{"formula": "intermetallic Fe3Co2", "case": "(0001)-oriented film, slab thickness ca. 8 Å, Miller indices {111} referred to the underlying cubic lattice", "xc": "DFT-r2SCAN", "net magnetic moment μ [μ_B/atom]": 2.46}
{"formula": "MoO3-II", "sg": "P21/m", "xc": "HSE06@PBE", "calculated energy gap [eV]": 3.35, "measured": "MoO3 (orthorhombic alpha-MoO3, Pnma): band gap 3.2 eV"}
{"formula": "monoclinic Sc3YAl2N6 (scandium yttrium aluminum nitride)", "sg": "C2", "case": "substitutional Cd on the Al site (6-fold site), 1 in every 6 substituted", "xc": "DFT-PBE", "remark": "doubtful: the moment doesn't fit the electron count, so bands are partly filled on this k-mesh", "M_tot per cell [μB]": 0.777, "max. atomic spin moment ms [μB]": 0.121}
{"formula": "TaNbAl6", "sg": "C2/m", "case": "(010) surface, 9.6 Å film", "xc": "DFT-PBEsol", "surface energy γ [J/m2]": 2.18}
{"formula": "Bi3Sb3Se8S", "case": "two-dimensional (2D) nanosheet", "xc": "DFT-PBE", "EA [eV]": 5.00}
{"formula": "intermetallic CaGa2", "case": "(10-10)-oriented film, ≈8 Å thick, Ga → Al substitution at the outermost Ga sites", "xc": "DFT-PBEsol", "remark": "doubtful", "density of electronic states g(E) within roughly 0.2 eV on either side of the Fermi level [states/eV per atom]": 0.697}
{"formula": "rhombohedral RuAl2B6 (ruthenium aluminum boride)", "sg": "R-3m", "case": "neutral Al vacancy, 36-atom host supercell", "xc": "DFT-PBE", "density of electronic states g(E) within roughly 0.4 eV on either side of the Fermi level [states/eV per atom]": 0.249}
{"formula": "hexagonal MnFeSb (manganese iron antimonide)", "sg": "P-62m", "xc": "DFT-PBEsol", "calculated energy gap [eV]": 0.00}
{"formula": "rhombohedral Al4Zr2C5 (aluminum zirconium carbide)", "sg": "R-3m", "xc": "WC", "density of electronic states g(E) within roughly 0.4 eV on either side of the Fermi level [states/eV per atom]": 0.171}
{"formula": "rhombohedral intermetallic AuGaAl", "sg": "R-3m", "case": "(11-20) facet, film thickness 4.3 Å", "xc": "DFT-PBE", "remark": "doubtful: it includes the strain energy of another functional's geometry", "surface energy γ [J/m2]": 0.87}
{"formula": "orthorhombic TiSi (titanium silicide)", "sg": "Cmmm", "case": "(100) facet, film thickness 9.0 Å", "xc": "r2SCAN+rVV10", "density of electronic states g(E) within roughly 0.2 eV on either side of the Fermi level [states/eV per atom]": 0.712}
{"formula": "LiAg2Ge", "sg": "Fm-3m", "case": "(110) surface, 6.8 Å film", "xc": "DFT-PBE", "density of electronic states g(E) within roughly 0.2 eV on either side of the Fermi level [states/eV per atom]": 0.352}
{"formula": "tetragonal MnCr2S4 (manganese chromium sulfide)", "sg": "I41/amd", "case": "substitutional Bi on the Mn site, 1 in every 4 substituted", "xc": "DFT-PBEsol", "remark": "doubtful: the moment doesn't fit the electron count, so bands are partly filled on this k-mesh", "M_tot per cell [μB]": 9.665, "max. atomic spin moment ms [μB]": 3.887}
{"formula": "alpha-Si3N4", "case": "substitutional Ga on the Si site (site 1 of 2), 1 in every 12 substituted", "xc": "DFT (LDA)", "remark": "doubtful", "M_tot per cell [μB]": 0.480, "max. atomic spin moment ms [μB]": 0.136}
{"formula": "2H-SnS2", "sg": "P-3m1", "case": "sheet, 3 layers", "xc": "r2SCAN+D3(BJ)", "EA [eV]": 5.17, "measured": "SnS2 (P-3m1): electron affinity 4.16 eV (single crystal, 300 K, slight surface contamination, possible band bending, XPS and IPES)"}
{"formula": "orthorhombic MnPBr", "sg": "Pca21", "xc": "PET-OMat-S (machine-learned potential)", "remark": "not the ground state", "lowest optical-branch frequency at the BZ center (negative for an imaginary mode) [1/cm]": 84.50}
{"formula": "SiO2", "case": "(010)-oriented film, ≈9 Å thick, O → Se substitution at the outermost O sites", "xc": "DFT-PBE", "mean nearest-neighbour (NN) spacing [Å]": 1.643, "thickness between the outermost atoms [Å]": 9.014, "dNN between a substituted site and the rest of the film [Å]": 2.127}
{"formula": "rhombohedral Si2CGe", "sg": "R3m", "case": "substitutional Al on the Si site (3-fold site), +0.5% biaxial strain in the (0001) plane (indexed on the ordered cell), 12.5% Al doping", "xc": "DFT-PBE", "cell length a [Å]": 3.476, "cell parameter along the c axis [Å]": 18.11, "average distance from the dopant site to its 3 nearest neighbors [Å]": 2.140, "relative change in mean atomic volume [%]": 1.197}
{"formula": "rock-salt SnSb", "sg": "Fm-3m", "case": "(001) facet, film thickness 12.2 Å", "xc": "SevenNet-l3i5 (machine-learned potential)", "surface energy γ [J/m2]": 0.16}
{"formula": "monoclinic FeCoNi2B4 (iron cobalt nickel boride)", "sg": "Pm", "case": "substitutional Mn on the Fe site, 1 in every 4 substituted", "xc": "DFT-PBE", "density of electronic states g(E) within roughly 0.4 eV on either side of the Fermi level [states/eV per atom]": 0.410}
{"formula": "C54 TiGe2", "sg": "Fddd", "case": "(001) facet, film thickness 4.4 Å", "xc": "DFT-PBEsol", "surface energy γ [J/m2]": 1.59}
{"formula": "monoclinic Ge2SiP3", "sg": "Cm", "xc": "SevenNet-l3i5+D3(BJ) (machine-learned potential)", "formation energy from the elements [eV atom⁻¹]": -0.05}
{"formula": "monoclinic Pb3Sn2S5 (lead tin sulfide)", "sg": "C2/m", "case": "(010) facet, film thickness 4.2 Å", "xc": "DFT-HSE06", "calculated minimum direct band gap [eV]": 2.376}
{"formula": "diamond cubic Si", "sg": "Fd-3m", "case": "(001) surface, 20.5 Å film, hydrogen-capped", "xc": "DFT-PBE", "slab thickness between the outermost non-H nuclei [Å]": 19.10, "smallest separation between two non-hydrogen atoms [Å]": 2.356}